Computed values

Crystal  Symmetry  System  measured  Method  Theoretical band gap [eV]
cubic Na₃Sb  -  -  Na3Sb (α, P63/mmc): band gap = 1.1 eV  DFT-LDA  0.59
gamma-CuBr  F4̄3m, #216  -  band gap = 2.94 eV (cubic, 293 K)  B3LYP  1.88
B2 CoGa  Pm3̄m, #221  at the lattice parameters of CoAl  -  GGA-PBE  0.00
ordered Mg₀.₅Zn₀.₅Te  P4̄m2, #115  +0.5% (001) biaxial strain  -  GGA-PBEsol  1.52
CdZn₂SSe₂  I4̄m2, #119  -  -  HSE06@PBE  2.10
lithium arsenide Li₃As  P6₃/mmc, #194  -  -  GGA-PBE  0.65
tetragonal rutile SnO₂  -  +1.5% (001) biaxial strain  SnO2 (P42/mnm): band gap = 3.6 eV (n-type)  DFT-LDA  0.93
gallium phosphide GaP  -  -  band gap = 2.34 eV (zinc blende, 10 K)  PBE0  2.98
cubic SrF2  Fm-3m  +1.5% biaxial strain in the (110) plane, other dimensions held  -  GW (G0W0@PBEsol)  10.08
zinc-blende AlP  F4̄3m, #216  at 1 GPa  AlP (F-43m) at ambient pressure: band gap = 2.45 eV (300 K, indirect absorption edge)  HSE  2.35
aluminum antimonide AlSb  -  uniaxially strained by -3% along [110]  unstrained AlSb (F-43m): band gap = 1.6 eV (300 K)  GGA-PBEsol  0.86
cubic BAs  F-43m  -  band gap = 1.82 eV (cubic (zinc blende), single crystal, 300 K, UV-visible absorption)  LDA (VWN)  1.13
PtCu intermetallic  P6₃/mmc, #194  -  -  r²SCAN  0.00
α-GeTe  -  -1% (0001) biaxial strain  unstrained GeTe (R3m): optical gap = 0.5 eV  HSE  0.53
GaBNP  P3m1, #156  -  -  GW (G0W0@PBE)  1.52
lithium copper germanide LiCu₂Ge  Fm3̄m, #225  -  -  LDA (VWN)  0.00
calcium zinc nitride Ca₂ZnN₂  I4/mmm, #139  -  band gap = 1.6 eV (crystalline Ca2ZnN2, powder)  HSE06@PBE  1.82
zinc-blende ZnS  -  under biaxial strain of +2% in the (001) plane, other dimensions fixed  unstrained ZnS (sphalerite, F-43m): band gap = 3.6 eV (at Γ)  PBEsol+D3  2.19
brucite MgH2O2  P-3m1  +3.6% shear strain between [11-20] and [1-100]  -  GW (G0W0@PBE)  7.53
β-Mg₂Si  -  uniaxially strained by -1.2% along [111]  unstrained Mg2Si (Fm-3m): band gap = 0.77 eV (extrapolated to 0 K)  rSCAN  0.35
magnesium calcium oxide MgCaO₂  R3̄m, #166  -  -  PW91  4.51
NaN3  R-3m  -  -  HSE06@PBE  5.30
ScInN2  P-4m2  -  -  GW (G0W0@PBEsol)  2.13
ordered ZnSe₀.₅S₀.₅  P4̄m2, #115  -  -  HSE06@PBE  2.73